First-principles data

At the GGA-PBE level, C15 LaRu2 (Fd-3m) shows a formation energy per atom of -0.09 eV atom⁻¹.
Experiment gives CoO (Fm-3m) an ordered moment of 3.8 μB (NaCl type, for Co, extrapolated to 0 K). At the vdW-DF3-opt2 level, rock-salt CoO (Fm-3m) shows a spin magnetic moment of Co of 2.30 μ_B.
Experimentally, MgSiO3 (R-3) has a formation enthalpy of -1486.6 kJ/mol (ilmenite, 298 K). At the rev-vdW-DF2 level, akimotoite (MgSiO3) shows a formation energy per atom of -2.88 eV atom⁻¹.
Experimentally, LiLuF4 (I41/a) has a = 5.132, c = 10.59 Å (scheelite type). According to PBE+D3, scheelite-type LiLuF4 has a cell length a of 5.143 Å and a unit-cell parameter c of 10.599 Å.
Experimentally, Pb7Bi4Se13 (C2/m) has a = 13.991, b = 4.262, c = 23.432 Å (300 K, on the paper's own axes). According to PBE+D3, Pb7Bi4Se13 (C2/m) has a cell length a of 14.057 Å, a lattice parameter b of 4.222 Å, a unit-cell parameter c of 23.520 Å and a β of 96.72 deg.
Experiment gives BiOBr (P4/nmm) a band gap of 2.64 eV (PbFCl type). At the r2SCAN0 level, PbFCl-type BiOBr (after r2SCAN+rVV10 structural relaxation) shows a calculated VBM–CBM gap of 3.99 eV.
In experiments on Mg2Ge (Fm-3m), the C44 is 46.5 GPa. According to PBE0, antifluorite Mg2Ge (Fm-3m) has a stiffness matrix element C33 of 121 GPa, a stiffness matrix element C44 of 47.4 GPa and a stiffness matrix element C66 of 47.4 GPa.
At the GGA-PBEsol level, MgIn2S4 (Imma) shows a formation energy per atom of -0.85 eV atom⁻¹.
According to HSE, Ba2GdNbO6 (I4/m) (crystal structure from r2SCAN with D4 dispersion) (remark: on the structure from r²SCAN+D4, of the electrons alone, at long wavelengths) has a RI of 2.07 and a double refraction of 0.0167.
At the r2SCAN-L level, Ba6SbB3S12 (P21/c) shows a cell length a of 12.939 Å, a lattice parameter b of 21.150 Å, a unit-cell parameter c of 8.476 Å and a β of 101.94 deg.
At the CAM-B3LYP level, NaBaP3O9 (P212121) (r2SCAN-optimized structure) shows a calculated VBM–CBM gap of 10.65 eV.
When TlPbI3 (Cmcm) is measured, a = 4.622, b = 14.871, c = 11.814 Å (295 K, powder X-ray diffraction, on the paper's own axes). According to vdW-DF2, TlPbI3 (Cmcm) has a cell length a of 4.813 Å, a lattice parameter b of 15.694 Å and a unit-cell parameter c of 12.313 Å.
Experiment gives ScIr (Pm-3m) a = 3.205 Å (CsCl type). At the vdW-DF3-opt2 level, B2 ScIr (Pm-3m) shows a cell length a of 3.204 Å.
At the r2SCAN-L level, Ir2S3 (Pbcn) shows a cell length a of 8.546 Å, a lattice parameter b of 6.062 Å and a unit-cell parameter c of 6.204 Å.
In the lab, ScAu2 (I4/mmm) shows a formation enthalpy of -250.2 kJ/mol (high-temperature direct synthesis calorimetry). According to SCAN, ScAu2 (I4/mmm) has a formation energy per atom of -1.04 eV atom⁻¹.
According to LAK, β-Nb3Br8 (remark: in its own antiferromagnetic order) has a net spin moment of 0.00 μB/atom.
At the HSE level, BaGd2ZnO5 (Pnma) (crystal structure from r2SCAN with D4 dispersion) (remark: on the structure from r²SCAN+D4, of the electrons alone, at long wavelengths) shows a RI of 2.03 and a double refraction of 0.0223.
Measurements on Rb3Ta2AsS11 (Cc) find a volume of 25.67 Å³/atom (100 K, diffraction). According to HSE06+D3, Rb3Ta2AsS11 (Cc) has a V/N of 24.6 Å^3/atom.
In experiments on TlInSe2 (I4/mcm), the volume is 27.90 Å³/atom (diffraction). According to AFQMC, tetragonal TlInSe2 (after r2SCAN+rVV10 structural relaxation) (remark: in a supercell of 8 atoms, carried to the infinite crystal by the RPA) has a V/N of 27.8 Å^3/atom.
According to rVV10, TiOCl (Pmmn) has a stiffness matrix element C33 of 36.9 GPa, a stiffness matrix element C44 of 18.3 GPa and a stiffness matrix element C66 of 43.1 GPa.
Experimentally, SmFeO3 (Pnma) has a volume of 11.63 Å³/atom (diffraction). According to vdW-DF-cx, orthoferrite SmFeO3 has a V/N of 11.5 Å^3/atom.
At the PBE+D3 level, Ba2YCu4O8 (Cmmm) shows a net spin moment of 0.00 μB/atom.
In the lab, C (P63/mmc) shows a volume of 8.82 Å³/atom (diffraction). At the r2SCAN+D3 level, graphite (C) (P63/mmc) shows a V/N of 8.8 Å^3/atom.
In the lab, ZnO (P63mc) shows a shear modulus of 45.6 GPa (polycrystal, 298 K, density 5700 kg/m3, read from graph), a Young's modulus of 123.6 GPa (single crystal, 298 K), a Poisson's ratio of 0.36 (polycrystal, 298 K), a C11 of 209 GPa (zincite, single crystal, 298 K), a C12 of 121.1 GPa (single crystal) and a C13 of 105.1 GPa (zincite, single crystal, 298 K). According to r2SCANh, wurtzite ZnO (P63mc) has an aggregate shear modulus of 44.1 GPa, an isotropic Young's modulus of 121 GPa, an orientation-averaged Poisson's ratio of 0.369, a stiffness matrix element C11 of 217 GPa, a stiffness matrix element C12 of 132 GPa and a stiffness matrix element C13 of 115 GPa.